1. HgMgSe2 (space group P63mc): HSE06@PBE calculated band gap 1.05 eV
2. SnGeSeTe (space group Pm): DFT-LDA (remark: doubtful: the gap is so narrow that the bands may be inverted) average electron effective mass 0.19 m_0
3. SmCa (space group P4/mmm): DFT (PBEsol) formation energy per atom 0.08 eV/atom
4. Ti2Fe4SnC (space group P4/mmm), under 5 GPa pressure: DFT-LDA (remark: without LO-TO splitting) highest-frequency Γ mode without LO–TO splitting 381 cm^-1
5. Al5BN3As3 (space group Cm), under 3 GPa pressure: DFT (PBEsol) V/N 14.2 A^3/atom
6. 15R-ZnS (space group R3m): DFT (PBEsol) E − E(P63mc, form 1) 0.09 meV atom⁻¹
7. ScB3N4 (space group Imm2), under 3 GPa pressure: rev-vdW-DF2 average electron effective mass 0.57 m_0
8. ordered MgS0.5Te0.5 (space group P3m1): DFT (PBE) V/N 29.0 A^3/atom
9. CdHgTe2 (space group R3m), -1.5% uniaxial strain along [1-100], other dimensions held: Stillinger-Weber (force field) E(ε) − E(0) 1.602 meV atom⁻¹, longitudinal stress in uniaxial tension (+) or compression (−) -1.021 GPa
10. ordered PbZr0.5Ti0.5O3 (space group P4/mmm): SevenNet-0 (machine-learned potential) formation energy per atom -2.36 eV/atom
11. NbWSSe3 (space group P3m1), +1% biaxial strain in the (0001) plane: PBE+D3(BJ) electronic density of states near the Fermi level (within about 0.2 eV) 0.496 states/eV per atom, E(ε) − E(0) 2.522 meV atom⁻¹, half-trace of the in-plane stress tensor (compression negative) 2.181 GPa
12. ordered AlTe0.5Se0.25S0.25 (space group P3m1), under 0.5 GPa pressure: PET-OMat-S+D3(BJ) (machine-learned potential) V/N 26.0 A^3/atom
13. CdCu3SnSiO8 (space group R3m), -2% biaxial strain in the (0001) plane: DFT (PBEsol) out-of-plane strain ε⊥ for the (0001) orientation 2.654 %
14. ordered MgSn0.5Si0.25Ge0.25O3 (space group R3): MACE-MPA-0 (machine-learned potential) K0 182 GPa
15. β-GeTe, -1.5% equibiaxial strain in (001): DFT (PBEsol) ρ_calc 6.662 g/cm3, mean nearest-neighbour distance 2.909 Å, shortest bond length from Ge to its first coordination sphere 2.909 Å, longest Ge bond length in the first coordination shell 2.952 Å, out-of-plane strain ε⊥ for the (001) orientation -0.109 % [experimental value: unstrained GeTe (halite, Fm-3m): density 6.14 g/cm³]
16. MnSnNP (space group P3m1), -1% axial strain in the [1-100] direction: DFT (PBEsol) avg. transverse strain εT 0.247 %
17. wurtzite ZnTe (space group P63mc): DFT (r2SCAN) formation energy per atom -0.56 eV/atom [experimental value: ZnTe (F-43m): formation enthalpy -119 kJ/mol (at 298 K)]
18. NiAs-type RhTe: DFT (PBE) (remark: doubtful) mean carrier speed at the Fermi energy 5.052 10⁵ m/s
19. ordered Sn0.25Si0.75O2 (space group Immm): DFT (r2SCAN) (remark: doubtful: it includes the strain energy of another functional's geometry) energy difference ΔE with respect to the Cmmm ordered configuration 10.64 meV atom⁻¹
20. BaCaHf2O6 (space group P4/mmm): CHGNet 0.3.0 (machine-learned potential) V/N 14.3 A^3/atom
21. ordered CdS0.75Te0.25 (space group P3m1), -3.6% equibiaxial strain in (0001): DFT (r2SCAN) (remark: without LO-TO splitting) highest-frequency Γ mode without LO–TO splitting 305 cm^-1
22. YSi3 (space group Pm-3m), under 10 GPa pressure: DFT (PBE) (remark: doubtful) electronic density of states near the Fermi level (within about 0.2 eV) 0.456 states/eV per atom
23. BaZrIn6 (space group P4/mmm): DFT (PBEsol) formation energy per atom -0.27 eV/atom
24. Zn3CoBr8, sheet: hybrid DFT (HSE06) (remark: doubtful: the run may have ended in a false, metastable or unconverged electronic or spin state) conduction band minimum below the vacuum level 5.26 eV